First-principles data

[M08-HX] MnIn₂S₂Se₂ (space group P1): largest spin moment on one atom = 4.505 μB
[rev-vdW-DF2] Ag₄SnBi (space group F-43m): density of states within about 0.2 eV of the Fermi level = 0.380 states/eV per atom
[DD-PBE0] chalcopyrite AgAlS₂, under uniaxial strain of -1% in the [001] direction: theoretical smallest direct gap = 3.408 eV [experiment: unstrained AgAlS2 (chalcopyrite, I-42d): band gap = 3.13 eV]
[PET-MAD-S 1.6+D3(BJ) (machine-learned potential)] MgCd4S2Se3 (space group R3m): elastic constant C44 = 13.62 GPa, Poisson's ratio (Hill average) = 0.370, longitudinal speed of sound in a polycrystal = 3.926 km/s, transverse speed of sound in a polycrystal = 1.784 km/s, elastic Debye temperature = 201.1 K
[r2SCAN] CaAl2Te4 (space group I422): mean electron mass = 0.30 electron masses
[MS-B86bl] Y3BiO (space group Pm-3m): theoretical band gap = 0.00 eV
[r2SCAN] Ba₂ReH₇ (space group Cm), ε_biax = +0.8% in the (001) plane: theoretical smallest direct gap = 1.927 eV
[AM05] K₂AcLaS₄ (space group P2/m) (remark: doubtful: it includes the strain energy of another functional's geometry): energy of formation = -1.83 eV per atom
[rVV10] CdGa2HfO6 (space group P-3m1): energy of formation = -2.22 eV per atom
[r²SCAN+rVV10] Zr₂SnS₂Se₄ (space group P3m1), under uniaxial strain of -1.2% in the [11-20] direction: theoretical smallest direct gap = 1.072 eV
[PBEsol] CdGeN2 (space group I-42d): theoretical smallest direct gap = 0.822 eV
[PBEsol] CaV₂O₆ (space group C2/m), ε_biax = -3% in the (001) plane (remark: without LO-TO splitting): top optical phonon = 997 cm⁻¹ [experiment: unstrained CaV2O6 (C2/m): highest zone-centre phonon = 958 cm⁻¹ (powder, Raman spectroscopy)]
[vdW-DF3-opt1] Ga3AlSbAs3 (space group Pmm2) (remark: doubtful: the gap is so narrow that the bands may be inverted): mean electron mass = 0.02 electron masses
[r2SCAN] Al2S3 (space group Imm2): density = 2.285 g/cm³, mean distance to the nearest neighbour = 2.222 Å, lattice constant a = 3.665 Å, lattice constant b = 11.13 Å, lattice constant c = 5.351 Å, mean distance from the S site to its first shell of neighbours = 2.264 Å [experiment: Al2S3 (wurtzite): density = 2550 kg/m³]
[HSE06] Y₂CoZnC (space group P4/mmm): density of states within about 0.2 eV of the Fermi level = 0.444 states/eV per atom
[TASK] MgS (space group R3m): theoretical smallest direct gap = 5.958 eV
[MACE-MPA-0 (machine-learned potential)] V₃Co (space group Pm-3n): volume = 12.4 Å³ per atom
[PBEsol] Cs₂Sn₂BrCl₅ (space group Cm): lowest optical phonon at the zone centre (negative if imaginary) = -33.13 cm⁻¹, mean electronic relative permittivity = 3.925, long-wavelength refractive index (mean over directions) = 1.981
[PBEsol] Ti6PtGa (space group Pm-3) (remark: without LO-TO splitting): top optical phonon = 314 cm⁻¹
[HISS] VSSe (space group P3m1), lattice fixed to that of HfSSe: net moment = 0.33 μB per atom
[HISS] ordered Sn₀.₀₆₂₅Ge₀.₇₅Si₀.₁₈₇₅ (space group P3m1), ε_biax = -3% in the (0001) plane: theoretical band gap = 0.31 eV
[GLLB-SC] 2H delafossite AgAlO₂, ε_biax = -1% in the (0001) plane: theoretical band gap = 2.59 eV [experiment: unstrained AgAlO2 (β, cristobalite type): band gap = 2.95 eV]
[LDA] ErHBr₂ (space group P6₃/mmc): density of states within about 0.2 eV of the Fermi level = 2.750 states/eV per atom, spin polarisation near the Fermi level = -96.06 %, largest spin moment on one atom = 2.735 μB
[AM05] LiMg₂Ir₃Ni₃Ga₃ (space group Imm2) (remark: doubtful: it includes the strain energy of another functional's geometry): energy of formation = -0.37 eV per atom